First-principles data

We ran PBE+D3(BJ) on ZnGeN2 (P-6m2) (at 6 GPa) and found that its relative volume variation is -6.759 %. When orthorhombic MgCdSn₂O₆ (Pmn2₁, no. 31) ((001)-plane biaxial strain: -1.5%) is calculated with MACE-MPA-0 (machine-learned potential), the volume is 11.7 Å³ per atom. We ran SevenNet-l3i5 (machine-learned potential) on trigonal LaScO₃ (lanthanum scandate) (P3m1, no. 156) and found that its elastic stiffness constant C11 is 162.5 GPa, its elastic stiffness constant C12 is 129.4 GPa, its elastic stiffness constant C13 is 56.44 GPa, its elastic stiffness constant C33 is 100.3 GPa and its elastic stiffness constant C44 is 48.11 GPa. When SrSc2HfO6 (R32) is calculated with SevenNet-0 (machine-learned potential) (remark: without LO-TO splitting), the top zone-centre optical mode is 714 cm^-1. When ZrTiSi2 (Pmmm) (at 4 GPa) is calculated with PBE (remark: doubtful: the k-mesh, or the interpolation on it, may be too coarse), the density of states within about 0.2 eV of the Fermi energy is 0.492 states/eV per atom and the average Fermi velocity is 4.926 10⁵ m/s. When cubic Ba₂RuNbO₆ (Fm3̄m, no. 225) is calculated with SevenNet-l3i5 (machine-learned potential), the bulk modulus B is 166 GPa. Experiment gives AgCl (Fm-3m) a volume of 21.33 Å³/atom (diffraction). We ran PBE+D4 on rock-salt silver chloride and found that its volume is 21.0 Å³ per atom. When monoclinic Ga₃AlSbPAs₂ (Pm, no. 6) (+1.5% biaxial strain in (001), no Poisson relaxation) is calculated with PBEsol, the strain energy per atom is 5.022 meV atom⁻¹ and the average in-plane stress (tensile positive) is 2.343 GPa.